Simulation summary

When PtSe2 (P-3m1) is calculated with SCAN (remark: without LO-TO splitting), the top optical phonon is 233 cm-1.

When roquesite (CuInS2) is calculated with PBE+D3 (remark: without LO-TO splitting), the top optical phonon is 320 cm-1. Experimentally, it has a highest zone-centre phonon of 328 cm⁻¹ (infrared spectroscopy).